HfTa (P4/mmm, No. 123) by PET-OMat-S (machine-learned potential) (remark: doubtful: it relaxed to a cell whose proportions differ from the given one's by over 8%) -> volume 20 A^3/atom
AlTaO<sub>4</sub> (C2/m, No. 12), uniaxial [010] strain of -0.5% by PBE -> volume 12 A^3/atom; vs expt.: unstrained AlTaO4 (C2/m): volume 11.73 Å³/atom (diffraction)
SnSi5C6 (R3) by PBEsol -> volume 11 A^3/atom
Ba<sub>3</sub>Sn<sub>2</sub> (P4<sub>3</sub>2<sub>1</sub>2, No. 96), uniaxial [001] strain of +1% by PBEsol -> volume 38 A^3/atom
Pd6AlBi (P4/mmm, #123), uniaxially strained by -0.5% along [001] by PET-MAD-S 1.6 (machine-learned potential) -> volume 16 A^3/atom
MnS (P63/mmc), -2.4% uniaxial strain along [11-20] by PET-OMat-S (machine-learned potential) -> volume 15 A^3/atom; vs expt.: unstrained MnS (F-43m): volume 21.95 Å³/atom (diffraction)
wurtzite InSb, uniaxial [1-100] strain of +1.5% by LDA -> volume 34 A^3/atom; vs expt.: unstrained InSb (F-43m): volume 34.12 Å³/atom (diffraction)
Fe<sub>2</sub>IrNi<sub>5</sub> (I4/mmm, No. 139), under an applied pressure of 4 GPa by SevenNet-0 (machine-learned potential) -> volume 11 A^3/atom